Cu6S5Se (P3m1) by MACE-MPA-0 (machine-learned potential) → E_form -0.18 eV per atom
monoclinic ordered W0.6Mo0.4Si2 (C2/m), -1% strain applied along the [001] axis by PET-OMAD-S (machine-learned potential) → V/N 13.3 Å3/atom
tetragonal tungsten trioxide (P4/nmm), ε_biax = +0.8% in the (001) plane by WC (remark: without LO-TO splitting) → top zone-centre optical mode 1013 1/cm
monoclinic palladium diphosphide (C2/c) by PET-OMat-S (machine-learned potential) → E_form -0.45 eV per atom
rhombohedral Al2PBi (R3m), ε_biax = +0.75% in the (11-20) plane by DFT (PBE) → DOS within ~0.2 eV of EF 0.055 states/eV per atom, elastic strain energy 1.011 meV/atom, avg. in-plane stress (+ = tension) 0.818 GPa
hexagonal KAs4O6I (P6/mmm) by DFT (PBE) → average electron effective mass 0.38 m_e
RuNiSi4 (R-3m) by PET-OMat-S (machine-learned potential) → V/N 14.3 Å3/atom
hexagonal ordered GaSe0.25S0.75 (P-6m2) by PET-OMat-S+D3(BJ) (machine-learned potential) → incompressibility 35 GPa
monoclinic aluminum tantalate (P2/c), pressurized to 3 GPa by DFT (PBEsol) → volumetric mass density 7.580 g/cm³, average distance from each atom to its closest neighbor 1.892 Å, d_min(Al–any atom) 1.882 Å; vs measured: AlTaO4 (alumotantite, Pbcn) at ambient pressure: density = 7.47 g/cm³
zinc-blende silver bromide, ε_biax = +1.5% in the (001) plane by HSE06@PBE → calculated energy band gap 2.38 eV; vs measured: unstrained AgBr (Fm-3m): band gap = 2.5 eV (powder, UV-vis diffuse reflectance)
rhombohedral lead bismuth tantalum oxide (Pb2BiTaO6) (R-3) by HSE06@PBE → calculated energy band gap 2.94 eV
rhombohedral lutetium gallium aluminum oxide (Lu2GaAlO6) (R3) by PBE0@PBE → calculated min. direct gap 6.685 eV
cubic zirconium nitride (Fm-3m), in the NbN lattice by DFT (PBE) → DOS within ~0.2 eV of EF 0.298 states/eV per atom, average Fermi velocity 11.03 10⁵ m/s, G_VRH 196.3 GPa, Young's modulus (Voigt–Reuss–Hill average) 506.9 GPa, elastic constant C11 889.1 GPa, elastic constant C12 161.6 GPa; vs measured: unstrained ZrN (Fm-3m): C12 = 88 GPa (295 K, neutron scattering); unstrained ZrN (fcc, Fm-3m): Young's modulus = 510 GPa; unstrained ZrN (rock salt, Fm-3m): shear modulus = 153 GPa (average shear modulus), C11 = 471 GPa
WMoIrPt (Pmm2) by SevenNet-0 (machine-learned potential) → incompressibility 306 GPa
rhombohedral Ti2CN (R-3m), ε_biax = +2.25% in the (0001) plane by r2SCAN meta-GGA → calculated energy band gap 0.00 eV
monoclinic GeSi2N4 (Pm), -1% strain applied along the [001] axis by DFT (PBE) → unit cell dimension a 7.811 Å, b-axis length 2.989 Å, cell parameter along the c axis 7.734 Å, volumetric mass density 3.903 g/cm³, average distance from each atom to its closest neighbor 1.761 Å, min. Si–1NN distance 1.722 Å